CsAgAsCl6 (space group C2, no. 5), +1% [001] uniaxial strain, lateral dimensions fixed by DFT-r2SCAN => mean NN distance 2.517 angstrom, shortest Ag nearest-neighbour distance 2.450 angstrom, longest Ag bond length in the first coordination shell 2.498 angstrom
Pt3Zn (space group Cmmm, no. 65) by DFT-r2SCAN => ΔEf -0.37 eV per atom
CsBrF2 (space group R-3m, no. 166) by MACE-MPA-0 (machine-learned potential) => volume 25.1 Å³ per atom
zincblende MgTe by SevenNet-0 (machine-learned potential) => ΔEf -0.90 eV per atom; vs experiment: MgTe (P63mc): formation enthalpy = -208 kJ/mol, or -1.08 eV/atom (powder, tabulated experimental enthalpy)